First-principles data

Cr2O3 in #167 was studied in rigid-ion Morse (force field), where its volume equals 9.8 Å³ per atom. When it is measured, the volume is 9.64 Å³/atom (diffraction).

Cr2S4Ti in #12 (+2% uniaxial deformation along [001]) was studied in SevenNet-0 (machine-learned potential), where its volume equals 17.1 Å³ per atom.

HfO6Pb2Sn in #99 ((001) biaxial strain, ε = -0.5%) was studied in DFT-PBEsol, where its volume equals 13.8 Å³ per atom.

Within PET-OMat-S (machine-learned potential), AlGa5Sb6 in #8 is found to have a volume of 30.1 Å³ per atom.

Within PET-OMat-S (machine-learned potential), BaMgO6SrW in #216 is found to have a volume of 13.4 Å³ per atom.

Mg2BVO6 in R3 (-1.5% uniaxial strain along [11-20]) was studied in DFT-PBEsol, where its volume equals 9.4 Å³ per atom.

SiZr in #63 was studied in PET-OMAD-S (machine-learned potential), where its volume equals 19.9 Å³ per atom. In the lab, SiZr (Cmcm) shows a volume of 17.49 Å³/atom (diffraction).

Within DFT-PBE, GeHfO8Si2 in #156 (at 4.5 GPa) is found to have a volume of 20.8 Å³ per atom.

Within revPBE, Au2In in #194 is found to have a volume of 20.4 Å³ per atom.

LaO3Y in #156 was studied in SevenNet-l3i5 (machine-learned potential), where its volume equals 15.3 Å³ per atom.

ordered Si0.5Sn0.5 in #44 was studied in PET-OMAD-S (machine-learned potential), where its volume equals 26.7 Å³ per atom.

AgLuP2Zn in #156 (+2% uniaxial deformation along [0001]) was studied in SevenNet-0+D3(BJ) (machine-learned potential), where its volume equals 18.4 Å³ per atom.

Within DFT (LDA), AlGa5N6 in #156 is found to have a volume of 11.0 Å³ per atom.

O8Ta3W in #65 was studied in MACE-MPA-0 (machine-learned potential) (remark: doubtful: it relaxed to a cell whose proportions differ from the given one's by over 8%), where its volume equals 12.2 Å³ per atom.

Within DFT-r2SCAN, LaNaO6Ti2 in #123 is found to have a volume of 11.7 Å³ per atom.

Within DFT-PBEsol, Sc4AlN5 in R-3m is found to have a volume of 10.6 Å³ per atom.